DFT results

Zr8Fe2InGa5 (space group No. 139) was studied in r²SCAN+rVV10, where its density of electronic states g(E) within roughly 0.4 eV on either side of the Fermi level equals 0.624 states/eV per atom.

Within rVV10, Ta3ReS6Se2 (space group Imm2) (-3% biaxial strain in the (010) plane) is found to have a density of electronic states g(E) within roughly 0.4 eV on either side of the Fermi level of 0.366 states/eV per atom, an energy relative to the unstrained structure of 27.10 meV/atom and a half-trace of the in-plane stress tensor (compression negative) of -7.342 GPa.

Au2AgIn2Sn (space group R3m) (-3.6% biaxial strain in the (0001) plane) was studied in HSE06 hybrid DFT, where its density of electronic states g(E) within roughly 0.2 eV on either side of the Fermi level equals 0.276 states/eV per atom.

Ba3GeTe4 (space group P4/mmm) was studied in HSE06 hybrid DFT, where its E_onset (α = 10 μm⁻¹) equals 1.739 eV, its optical reflectivity at a wavelength of 589 nm equals 43.76 %, its refractive index at 589 nm equals 3.686, its optical constant k at λ = 589 nm equals 2.064 and its refractive index at 193 nm equals 1.938.

Cs4ZnCdSb2H2 (space group No. 6) (-1% [001] uniaxial strain) was studied in PBEsol0, where its computed bandgap equals 2.55 eV.

Ba2Bi2O5 (space group No. 46) ((001)-plane biaxial strain: -3%) was studied in r2SCAN meta-GGA, where its energy relative to the unstrained structure equals 16.28 meV/atom and its half-trace of the in-plane stress tensor (compression negative) equals -4.396 GPa.

Within HSE06@PBE, Sr2BiTaO6 (space group No. 12) is found to have a computed minimum direct energy gap of 3.677 eV.

RuGeO4 (space group No. 65) was studied in WC (remark: doubtful: the average over energy may be far from the value at the Fermi level itself, and can even change the other way), where its density of electronic states g(E) within roughly 0.2 eV on either side of the Fermi level equals 0.584 states/eV per atom.

Within MACE-MPA-0 (machine-learned potential), Sb2Se (space group No. 12) (remark: doubtful: it relaxed to a cell whose proportions differ from the given one's by over 8%) is found to have a B_0 of 12 GPa.

Y2W (space group I4/mmm) (at 8 GPa) was studied in HSE06 hybrid DFT (remark: without LO-TO splitting), where its highest Γ-point phonon frequency equals 202 cm^-1.

C6H3F3 (space group C2/c) was studied in HSE06+BSE, where its E_b^exc of the direct-exciton ground state equals 2.916 eV, its energy of the first bright exciton equals 3.762 eV and its index of refraction at 589 nm (excitons included) equals 1.708.

LiAlO2 (space group No. 160) was studied in DFT (PBEsol), where its formation energy equals -2.53 eV/atom. As measured, LiAlO2 (P41212) has a formation enthalpy of -1190 kJ/mol (298 K, Kubaschewski's thermochemical tables).

A two-dimensional (2D) nanosheet of SnGeS4 was studied in PBEsol+D3, where its electron affinity equals 5.44 eV.

Within DFT (PBEsol), CaZnPH (space group No. 186) is found to have a hole effective mass m_h* harmonically averaged over directions of 0.392 mₑ.

Within DFT (PBEsol), hexagonal SrNiO3 (space group P63/mmc) (+0.8% biaxial strain in the (11-20) plane) is found to have an average volume per atom of 11.8 Å^3/atom.

gamma-Nb4N3 (+1.5% [110] uniaxial strain) was studied in r2SCAN meta-GGA, where its computed bandgap equals 0.00 eV. When unstrained Nb4N3 (tetragonal, I4/mmm) is measured, the band gap is 0 eV (a metal, no gap).